Within r²SCAN, K₄AtO₆ (space group R-3c) is found to have an electric field gradient (EFG) Vzz at astatine nuclei of -3.25 ×10²¹ V/m², a (Vxx − Vyy)/Vzz at the At site of 0.00, an electric field gradient (EFG) Vzz at oxygen nuclei of 12.3 ×10²¹ V/m², a (Vxx − Vyy)/Vzz at the O site of 0.64, a magnitude of CQ(O) of 7.60 MHz and a highest NQR transition frequency for O of 2.13 MHz.

Within r2SCAN+rVV10, K2Na2Sn3S8 (space group C2/c) is found to have an avg. Bader vol. (K) of 20.8 Å^3, an avg. Bader vol. (Na) of 10.0 Å^3, an avg. Bader vol. (Sn) of 17.0 Å^3 and an avg. Bader vol. (S) of 33.5 Å^3.

W₃TeO₁₂ (space group P1) was studied in r²SCAN, where its theoretical band gap equals 2.34 eV.

Within r²SCAN, HfPbRa₂O₆ (space group Fm-3m) is found to have a ΔE(VB1–VB2) of 0.00 eV.

Ga₆V₁₀N (space group P-31m) was studied in r²SCAN, where its V 3d contribution to N(EF) in states per eV per V atom equals 0.66, its Ga 4s contribution to N(EF) in states per eV per Ga atom equals 0.006, its Ga 4p contribution to N(EF) in states per eV per Ga atom equals 0.070 and its N 2p contribution to N(EF) in states per eV per N atom equals 0.018.

Within r2SCAN+rVV10, SnCuBaP (space group P4/nmm) is found to have a volume of 25.2 Å^3/atom.

La2HgGe2 (space group P4/mbm) was studied in r²SCAN, where its (ρλ)_max (worst transport axis) equals 28.3 ×10⁻¹⁶ Ω m².

La2CoNi (space group P21/m) was studied in r²SCAN, where its magnetization M equals 0.00 μB/atom.

WNiMg₂O₆ (space group R3) was studied in r2SCAN+U shifted to the HSE06 gap, where its direct absorption onset at α = 1 μm⁻¹ equals 4.19 eV, its theoretical absorption threshold measured from the band-gap energy equals 0.06 eV, its direct absorption onset at α = 10 μm⁻¹ equals 4.37 eV, its absorption coefficient at 589 nm from direct transitions equals 0.00 per μm and its limiting efficiency of a 0.5-micrometre-thick solar cell based on the direct absorption spectrum equals 0.0 %.

Within r2SCAN+U, Na3Mg2FeO6 (space group C2/m) is found to have a theoretical band gap of 1.50 eV.

Within r²SCAN, AlIrSi (space group Pmn2₁) is found to have a shear modulus of elasticity of 90.0 GPa, a Young's modulus E of 235 GPa, a lateral contraction ratio ν of 0.31, a density of 9.55 g/cm³, a bulk modulus under hydrostatic loading of 200 GPa and a universal anisotropy index A^U of 0.35.

Ru5CuAl6 (space group Immm) was studied in r²SCAN, where its N(EF) equals 0.40 per eV per atom.

Ru₂MoMg (space group P4/mmm) was studied in r²SCAN, where its avg. Im ε_inter for λ from 800 to 2500 nm equals 32.

Ga₂Co₃Ti (space group P4/mmm) was studied in r²SCAN, where its Ti 3d electron count per atom (filled states) equals 2.9, its occupied Ti 3d band centre relative to EF equals -2.72 eV, its Co 3d electron count per atom (filled states) equals 7.9, its occupied Co 3d band centre relative to EF equals -2.28 eV, its Ga 4s electron count per atom (filled states) equals 1.1 and its occupied Ga 4s band centre relative to EF equals -7.71 eV.

Within r²SCAN, GaCu₂ (space group Pnma) is found to have a CIELAB lightness L* of 86, a CIELAB red-green coordinate a* of 0.00, a CIELAB b* of 7 and a CIELAB chroma of 7.

Within r2SCAN+rVV10, LaBaS₂ (space group R-3m) is found to have a mean Bader effective charge QB of Ba of 1.29 e, a mean Bader effective charge QB of La of 1.72 e and a mean Bader effective charge QB of S of -1.51 e.

ordered Ta₀.₅Nb₀.₅Mo (space group P4/mmm) was studied in r²SCAN, where its Fermi-level DOS including spin-orbit effects equals 0.55 per eV per atom.

wolframite-type GaTaO4 (space group P2/c) was studied in GW (G0W0 from r2SCAN), where its theoretical min. direct gap equals 5.80 eV, its Z(VBM) equals 0.77, its quasiparticle residue at the bottom of the conduction band equals 0.82, its theoretical band gap in the presence of spin-orbit coupling equals 5.59 eV and its theoretical spin-orbit-corrected direct band-gap energy equals 5.77 eV. Experimentally, GaTaO4 (P2/c) has a band gap of 4.61 eV (powder, diffuse reflectance).

Pt₇MgCa₂P₃ (space group I-4m2) was studied in r²SCAN, where its volume equals 16.8 Å^3/atom.

Within r²SCAN, ZnPtMg (space group Cmcm) is found to have a C11 of 208 GPa, a C12 of 78.9 GPa, a C13 of 96.2 GPa, a C22 of 114 GPa, a C23 of 62.7 GPa and a C33 of 171 GPa.

Within r2SCAN+rVV10, ZnCdAsI (space group R3m) is found to have an electric field gradient (EFG) Vzz at arsenic nuclei of 13.5 ×10²¹ V/m², a (Vxx − Vyy)/Vzz at the As site of 0.00, a magnitude of CQ(As) of 102 MHz, a highest NQR transition frequency for As of 50.8 MHz, an electric field gradient (EFG) Vzz at iodine nuclei of -0.39 ×10²¹ V/m² and a (Vxx − Vyy)/Vzz at the I site of 0.02.

Within r²SCAN, InMg₆Ba₂ (space group C2/m) is found to have a reflectivity (450 nm) of 64 %, a reflectivity (550 nm) of 65 %, a reflectivity (633 nm) of 66 % and a reflectivity (650 nm) of 66 %.

Within r2SCAN+rVV10, Ag₂AsTeS₄ (space group P1) is found to have a C11 of 32.6 GPa, a C12 of 27.2 GPa, a C13 of 26.3 GPa, a C22 of 37.5 GPa, a C23 of 19.4 GPa and a C33 of 58.6 GPa.

Ag₂EuBaTe₂F₂ (space group P4mm) was studied in r²SCAN, where its me* in the ab plane equals 0.25 m0 and its electron effective mass along the c axis equals 0.37 m0.